Computed values

| compound | symmetry | case | method | remark | mean atomic volume [Å3/atom] | experiment |
|---|---|---|---|---|---|---|
| TiNb6Pb | Amm2 | - | MACE-MPA-0 (machine-learned potential) | - | 18.7 | - |
| thiogallate-type cadmium thioaluminate | - | - | DFT (LDA) | - | 21.3 | volume 22.82 Å³/atom (diffraction) |
| MgPd5Cd2 | I4/mmm | - | MS1 | - | 15.9 | - |
| BaGeAs2O8 | C2/m | - | SevenNet-l3i5 (machine-learned potential) | - | 14.8 | - |
| La2CoSiGe | Cm, #8 | uniaxial strain ε = -0.8% along [100] | DFT (r2SCAN) | - | 22.7 | - |
| cadmium copper oxide Cd4CuO5 | R3m, #160 | at 8 GPa | PET-OMat-S (machine-learned potential) | - | 14.8 | - |
| InGa2AlP4 | I-4 | - | hybrid DFT (HSE06) | - | 21.5 | - |
| intermetallic Mg4RuCu3 | P4/mmm, #123 | - | r²SCAN-L | - | 15.1 | - |
| strontium hafnium tin oxide Sr2HfSnO6 | P4/mmm, #123 | - | SevenNet-0 (machine-learned potential) | - | 14.1 | - |
| rubidium calcium magnesium antimonide Rb2CaMgSb2 | Ima2, #46 | - | DFT (r2SCAN) | - | 37.7 | - |
| ordered Hg0.6Zn0.4S | R3m, #160 | - | GAM | - | 25.0 | - |
| magnesium zinc oxide MgZn2O3 | P3m1, #156 | - | DFT-PBEsol | - | 11.8 | - |
| Rb4AuI2Cl | P-1, #2 | - | PET-OMat-S (machine-learned potential) | - | 47.2 | - |
| 1T-TiS2 | P-3m1 | +1% uniaxial strain along [0001] | rev-vdW-DF2 | - | 18.8 | unstrained TiS2 (P-3m1): volume 19.14 Å³/atom (diffraction) |
| titanium telluride Ti5Te4 | I4/m, #87 | at 1.5 GPa | DFT (r2SCAN) | - | 21.3 | Ti5Te4 (I4/m) at ambient pressure: volume 21.65 Å³/atom (diffraction) |
| intermetallic Au2CuSn4 | R-3m, #166 | - | HSE03+SOC | - | 22.8 | - |
| intermetallic Sr5Ag | P4/mmm, #123 | -2% isotropic strain within the (100) plane | HISS | - | 47.0 | - |
| Sn7S2Se2Te3 | C2/m | -3% uniaxial strain along [100] | PET-OMAD-S (machine-learned potential) | - | 27.0 | - |
| C7H4BrNS | P21 | at 1.5 GPa | PET-OMat-S+D3(BJ) (machine-learned potential) | - | 11.3 | - |
| calcium aluminum telluride CaAl2Te4 | P-42m, #111 | - | SCAN0 | - | 36.5 | - |
| Cu2ZnPbSe3Te | Cm, #8 | - | DFT-PBEsol | - | 24.7 | - |
| palladium lead chloride PdPbCl6 | R-3m, #166 | - | rev-vdW-DF2 | - | 26.7 | - |
| AlB2-type magnesium diboride | P6/mmm, #191 | - | vdW-DF3-opt2 | - | 9.5 | volume 9.68 Å³/atom (diffraction) |
| intermetallic CrCu4 | P-1, #2 | - | DFT-PBEsol | not the ground state | 11.9 | - |